We ran DFT-r2SCAN on RbMn4O8 [C2/m] and found that its magnetic moment is 0.00 μB per atom.

Experimentally, CuSeO3 (Pnma) has a saturation moment per atom of 0.14 μB (powder, magnetometry). When copper selenite (CuSeO3) [P-1] is calculated with DFT-r2SCAN, the magnetic moment is 0.00 μB per atom.

We ran DFT-HSE06 on Mg2GaAsN4 [Pmn21] and found that its magnetic moment is 0.00 μB per atom.

When InNb3O9 [P21] is calculated with DFT-r2SCAN, the magnetic moment is 0.00 μB per atom.